Computed values

crystal  space group  case  theory  remark  result  expt.
In$_{3}$Ni$_{8}$Ag  No. 160  (10$\bar{1}$0) biaxial strain, ε = +1.5%  mBEEF  -  density of states within about 0.4 eV of the Fermi energy 1.040 states/eV per atom  -
Ag$_{16}$RuCo  No. 12  -  r2SCAN  -  density of states within about 0.4 eV of the Fermi energy 0.351 states/eV per atom; spin polarization P close to the Fermi level -23.45 %; highest spin moment of any atom 1.967 μ_B  -
CuPS$_{3}$  No. 12  ordered, space group C2/m, 43% unlike pairs  r2SCAN  -  density of states within about 0.4 eV of the Fermi energy 0.330 states/eV per atom  -
HfZrVS6  Cm  spins alternating (001) planes  rVV10  -  density of states within about 0.4 eV of the Fermi energy 0.422 states/eV per atom; highest spin moment of any atom 1.052 μ_B; energy relative to the solution obtained from ferromagnetic initial spins 2.80 meV per V atom  -
vanadium(II) oxide  No. 216  -  LDA  not the ground state  density of states within about 0.4 eV of the Fermi energy 1.036 states/eV per atom; spin polarization P close to the Fermi level 54.73 %; highest spin moment of any atom 1.520 μ_B  -
PdRu$_{3}$Zr$_{8}$  No. 123  in the unit cell of Ti$_{8}$Ru$_{3}$Pd  PBEsol  -  density of states within about 0.4 eV of the Fermi energy 0.634 states/eV per atom; arithmetic mean of the Voigt and Reuss shear moduli 103.4 GPa; aggregate Young's modulus Y (VRH) 279.4 GPa; stiffness matrix element C11 476.7 GPa; stiffness matrix element C12 253.7 GPa; stiffness matrix element C13 253.2 GPa  -
Hf$_{3}$WS$_{4}$Se$_{4}$  No. 8  ordered, space group Cm, 33% unlike pairs  WC  -  density of states within about 0.4 eV of the Fermi energy 0.238 states/eV per atom  -
TaTiW2  Fm-3m  -  r2SCAN  -  density of states within about 0.4 eV of the Fermi energy 1.125 states/eV per atom  -
Ni$_{4}$Ru$_{2}$WVSi$_{10}$  No. 5  -  PBEsol  -  density of states within about 0.4 eV of the Fermi energy 0.317 states/eV per atom  -
Ru4CoIr7  C2  -1.2% uniaxial strain along [010]  r2SCAN  -  density of states within about 0.4 eV of the Fermi energy 0.936 states/eV per atom; E$_{strained}$ − E$_{unstrained}$ 3.797 meV per atom; stress along the uniaxial loading direction (positive for tension) -7.535 GPa  -
NiV$_{6}$P  No. 200  -  PBEsol  -  density of states within about 0.4 eV of the Fermi energy 1.287 states/eV per atom; spin polarization P close to the Fermi level -0.06 %; highest spin moment of any atom 0.156 μ_B  -
Al3Sb2As  Cmcm  -  vdW-DF-cx  -  density of states within about 0.4 eV of the Fermi energy 0.332 states/eV per atom  -
Cu$_{2}$Mn  No. 62  in the unit cell of MnPt$_{2}$  PBEsol  -  density of states within about 0.4 eV of the Fermi energy 0.649 states/eV per atom; highest spin moment of any atom 3.701 μ_B  -
Mo$_{8}$W$_{2}$Nb  No. 12  (010) biaxial strain, ε = -1.6%  r2SCAN+SOC  -  density of states within about 0.4 eV of the Fermi energy 0.501 states/eV per atom  -
Fe$_{6}$TiGe$_{6}$  No. 71  in the unit cell of MnFe$_{6}$Ge$_{6}$  r2SCAN  -  density of states within about 0.4 eV of the Fermi energy 0.478 states/eV per atom; spin polarization P close to the Fermi level -20.56 %; highest spin moment of any atom 2.462 μ_B  unstrained Fe6TiGe6 (P6/mmm): ordered moment = 1.68 μB (for Fe, 2 K, powder neutron diffraction)
IrCo$_{6}$Ge$_{4}$  No. 156  -  PBEsol  -  density of states within about 0.4 eV of the Fermi energy 1.116 states/eV per atom; spin polarization P close to the Fermi level -30.90 %; arithmetic mean of the Voigt and Reuss shear moduli 39.52 GPa; aggregate Young's modulus Y (VRH) 110.8 GPa; stiffness matrix element C11 277.0 GPa; stiffness matrix element C12 191.1 GPa  -
Co$_{6}$USc$_{3}$Ge$_{2}$  No. 156  (0001) biaxial strain, ε = +1%  HISS  -  density of states within about 0.4 eV of the Fermi energy 0.458 states/eV per atom; E$_{strained}$ − E$_{unstrained}$ 0.544 meV per atom; ⟨σ$_{∥}$⟩ (tension positive) 1.708 GPa  -
VWTa$_{2}$Te$_{8}$  No. 156  -  rev-vdW-DF2  doubtful  density of states within about 0.4 eV of the Fermi energy 0.560 states/eV per atom; spin polarization P close to the Fermi level -5.24 %  -
IrTi$_{2}$WO$_{8}$  No. 35  -  LAK  -  density of states within about 0.4 eV of the Fermi energy 0.210 states/eV per atom  -
Mg3MoN3  Cmcm  +1.6% biaxial strain in the (001) plane  WC  -  density of states within about 0.4 eV of the Fermi energy 0.141 states/eV per atom  -
Pb$_{3}$Ba  No. 166  (0001) biaxial strain, ε = +1.6%  MS2  -  density of states within about 0.4 eV of the Fermi energy 0.507 states/eV per atom  -
Ge$_{5}$Si$_{8}$C  No. 160  -  r2SCAN  -  density of states within about 0.4 eV of the Fermi energy 0.049 states/eV per atom  -
eta-trimanganese dinitride  -  antiferromagnetic order between adjacent (110) planes  r2SCAN  -  density of states within about 0.4 eV of the Fermi energy 0.415 states/eV per atom; highest spin moment of any atom 3.601 μ_B; energy relative to the FM-initialized state -159.4 meV per Mn atom  Mn3N2 (I4/mmm): ordered moment = 3.4 μB (for Mn, 11 K, neutron powder diffraction)
MoAu5  P2/m  -0.8% biaxial strain in the (001) plane  PBEsol  -  density of states within about 0.4 eV of the Fermi energy 0.834 states/eV per atom; highest spin moment of any atom 1.219 μ_B; E$_{strained}$ − E$_{unstrained}$ 0.745 meV per atom; ⟨σ$_{∥}$⟩ (tension positive) -0.651 GPa  -
Sn$_{2}$NbZrTe$_{8}$  No. 6  -  HSE06+D3(BJ)  doubtful: the average over energy may be far from the value at the Fermi level itself, and can even change the other way  density of states within about 0.4 eV of the Fermi energy 0.297 states/eV per atom  -
Pt$_{3}$SnZrSe$_{10}$  No. 156  -  r2SCAN  -  density of states within about 0.4 eV of the Fermi energy 0.135 states/eV per atom  -
GdFeO3-type monostrontium ruthenate  -  shear strain of +0.75% between the [100] and [010] directions  TM  -  density of states within about 0.4 eV of the Fermi energy 0.860 states/eV per atom  -
Pb$_{2}$Ge$_{3}$HgTe$_{6}$  No. 12  -  r2SCAN  -  density of states within about 0.4 eV of the Fermi energy 0.288 states/eV per atom  -
CoNi2Rh3Al6  Pm  -  r2SCAN+rVV10  -  density of states within about 0.4 eV of the Fermi energy 0.359 states/eV per atom; spin polarization P close to the Fermi level 10.01 %; highest spin moment of any atom 1.068 μ_B  -
Ru6Al5Pb  Cmmm  -  SCAN  -  density of states within about 0.4 eV of the Fermi energy 0.697 states/eV per atom  -
PbCa2CuSi2O8  P-3m1  -  LDA+U  -  density of states within about 0.4 eV of the Fermi energy 0.174 states/eV per atom; spin polarization P close to the Fermi level -100 %; highest spin moment of any atom 0.688 μ_B  -
Co$_{8}$Nb$_{3}$Sc  No. 160  -  HSE06  doubtful: a missing or small moment may come from starting with too little spin, or none  density of states within about 0.4 eV of the Fermi energy 0.839 states/eV per atom  -